First-principles data

We ran PET-OMat-S (machine-learned potential) on AuGa₂La₃ (P4/mmm) and found that its atomic volume is 26.9 Å³/atom.

When BeLiO₄V (I4̄) ((100) biaxial strain, ε = +2.25%) is calculated with optB88-vdW, the atomic volume is 11.4 Å³/atom.

We ran PBEsol on Al₄N₃P (Cm) and found that its atomic volume is 12.6 Å³/atom.

When Nb3VC2Si2 (Pm) is calculated with SOGGA, the atomic volume is 13.0 Å³/atom.

When AuAlS2 (Pccm) is calculated with r²SCAN+D3(BJ), the atomic volume is 22.0 Å³/atom.

When Hg₄PbSe₄Te (Imm2) is calculated with r²SCAN+rVV10, the atomic volume is 32.0 Å³/atom.

When Ba₄CdZn (Cmmm) ((001) biaxial strain, ε = -3%) is calculated with r²SCAN+SOC, the atomic volume is 43.7 Å³/atom.

When Al₅Ga₃P₈ (P3m1) is calculated with r2SCAN, the atomic volume is 20.5 Å³/atom.

We ran optB88-vdW on AsGaInP (P3m1) and found that its atomic volume is 25.5 Å³/atom.

We ran LDA on Ge₂Si₅Sn (Pmm2) ((100) biaxial strain, ε = -1.2%) and found that its atomic volume is 21.4 Å³/atom.

We ran PET-OMAD-S (machine-learned potential) on ReB2-type B₂Os and found that its atomic volume is 8.9 Å³/atom. Measurements on B2Os (Pmmn) find a volume of 9.18 Å³/atom (diffraction).

When SSe₃W₂ (P3̄m1) is calculated with r²SCAN+rVV10, the atomic volume is 20.2 Å³/atom.

When Ti6AlSn (P4/mmm) is calculated with PBEsol, the atomic volume is 16.7 Å³/atom.

When CuAu-ordered AsGa₂P (P4̄m2) is calculated with PBEsol+D3, the atomic volume is 21.4 Å³/atom.

We ran r2SCAN on Ce₂N₂Se (P3̄m1) and found that its atomic volume is 18.7 Å³/atom.

When Ba2ZnWO6 (Fm-3m) (+2.4% biaxial strain in the (110) plane) is calculated with r²SCAN+SOC, the atomic volume is 13.8 Å³/atom. Measurements on unstrained Ba2ZnWO6 (Fm-3m) find a volume of 13.37 Å³/atom (diffraction).